Simulation summary

NiCoAl2S4 (I-4, No. 82)
functional: r2SCAN
largest atom-resolved magnetic moment: 2.08 μ_B
saturation magnetization: 0.25 T
E(lowest non-FM order) − E(FM): 15.8 meV per magnetic atom

Rh3In2S2 (R-3m, No. 166)
functional: r2SCAN
shear modulus μ: 56 GPa
E: 144 GPa

V3AsTe3 (P63/m)
functional: r2SCAN
volume per atom: 24.3 Å³ per atom

SrLaMn2O6 (half-doped LSMO) (Fm-3m, No. 225)
functional: r2SCAN
largest atom-resolved magnetic moment: 2.96 μ_B
saturation magnetization: 0.72 T
magnitude of the spin polarisation P at the Fermi energy: 100 %
E(lowest non-FM order) − E(FM): 18 meV per magnetic atom

Tl2PdSe2 (Cmc21)
functional: a Pourbaix diagram (r2SCAN+rVV10, with tabulated energies of ions and oxides)
peak proportion of atoms other than oxygen and hydrogen passing into solution or the gas phase in the −0.7 to 0.7 V window at pH 7: 73 %
V(O-containing solid products)/V(parent) at maximum ΔG_pbx over −0.7 to 0.7 V, pH 7: 0.0
max. ΔG_pbx (pH 7, −0.7 to 0.7 V): 0.51 eV atom⁻¹

Fe2O(PO4) (C2/c, No. 15)
functional: HSE06
mass density: 4.13 g/cm3
experiment: Fe2O(PO4) (Pnma): density 4.18 g/cm³ (single crystal, direct density measurement)

BaLu2ZnO5 (Pnma, No. 62), start: r²SCAN
functional: GW (G0W0@r2SCAN)
calculated band-gap energy: 5.15 eV

Hf5Sn2Se12 (R-3m)
functional: r2SCAN+rVV10
volume per atom: 26.5 Å³ per atom

Ni2ScSbO6 (R3)
functional: r2SCAN+U
heat of formation: -2.09 eV atom⁻¹

LiWSe2 (P-1, No. 2)
functional: r2SCAN
shear modulus μ: 46.9 GPa
E: 117 GPa

LuHBr2 (P2_1/m, No. 11)
functional: r2SCAN+rVV10
volume per atom: 21.9 Å³ per atom

HgPtCl6 (R-3, No. 148)
functional: r2SCAN+rVV10
αV KT (r2SCAN, 300 K): 1.92 MPa/K

AcICl3 (P2_1, No. 4)
functional: r2SCAN+rVV10
mass density: 4.87 g/cm3
energy relative to competing phases: 49 meV atom⁻¹
energy of cohesion: 4.17 eV atom⁻¹

zinc blende cadmium sulphide (F-43m, No. 216)
functional: r2SCAN
heat of formation: -0.81 eV atom⁻¹
experiment: formation enthalpy -148 kJ/mol (give or take 0.022, at 298 K, by oxide melt solution calorimetry)

K4AgF5 (Immm, No. 71)
functional: HSE06
magnetization M: 0.00 Bohr magnetons per atom

LiNiVO4 (lithium nickel vanadate) (Imma, No. 74), element: Li
functional: r2SCAN+U
calculated bandgap of the Li-filled structure: 1.34 eV

LuPdAu (I4mm)
functional: r2SCAN
heat of formation: -0.90 eV atom⁻¹

Ce4Rh12Si (Im-3m)
functional: r2SCAN
mass density: 10.81 g/cm3
energy relative to competing phases: -6 meV atom⁻¹
energy of cohesion: 5.80 eV atom⁻¹
Fermi-level density of states: 0.94 per eV per atom

Rb2SmScTe4 (R-3m, No. 166)
functional: PBEsol
remark: 4f levels left out
calculated Eg^dir: 1.34 eV

Cs2GeI2Br4 (Cmmm, No. 65)
functional: HSEsol
volume per atom: 36.5 Å³ per atom

BaCdO2 (P6_3/mmc, No. 194)
functional: r2SCAN
heat of formation: -1.83 eV atom⁻¹

Cr2Ga3 (P4/m, No. 83)
functional: r2SCAN
volume per atom: 14.8 Å³ per atom

BaCdS2 (Pnma, No. 62), gap: G0W0, wavelength: 589, thickness: 500
functional: r2SCAN+rVV10 with independent particles and G0W0's gap
polarization-dependent absorption edge shift: 0.34 eV
abs. coeff. (589 nm): 0.00 per μm
photovoltaic efficiency limit for an absorber thickness of 500 nm: 2.7 %
IPA optical dielectric constant: 5.22
Vd: 15.4

LaMnGa (Amm2)
functional: PBE
volume per atom: 22.7 Å³ per atom